DFT results

Formula  Symmetry  System  observed  Method  Atomic volume [Å3/atom]
alpha-CsPbI$_{3}$  Pm-3m  -  CsPbI3 (Pnma): volume 44.51 Å³/atom (295 K, diffraction)  PET-OMAD-S+D3(BJ) (machine-learned potential)  46.4
NaTlCl3  Fm-3m  -  -  GGA-PBEsol  32.5
rock-salt VN  Fm-3m  -  volume 8.77 Å³/atom (diffraction)  GGA-PBEsol  8.5
Ca2ZrSnO6  P4/mmm  -  -  GGA-PBEsol  13.4
Ti$_{4}$Co$_{7}$Ge$_{3}$Si$_{3}$  R3m  -  -  r²SCAN  12.5
La2PbSnO6  R-3  +2% biaxial strain in the (0001) plane  -  MACE-MPA-0+D3(BJ) (machine-learned potential)  16.6
BaO$_{2}$  Pnma  -  BaO2 (I4/mmm): volume 16.52 Å³/atom (diffraction)  r²SCAN  16.6
Hf$_{2}$ZrCN$_{2}$  P3m1  -  -  PET-OMAD-S (machine-learned potential)  11.8
ordered W$_{0.5}$Mo$_{0.5}$O$_{3}$  P4/nmm  biaxial ε$_{∥}$ = +1%, (001) plane  -  SevenNet-l3i5 (machine-learned potential)  14.7
Tb$_{4}$Mn$_{7}$Bi$_{6}$  Im-3m  -  -  GGA-PBE  22.6
Hf$_{2}$VSnSe$_{8}$  P-3m1  -  -  PBE+D3(BJ)  23.3
TiMoC  I-4m2  -  -  PET-OMat-S (machine-learned potential)  13.0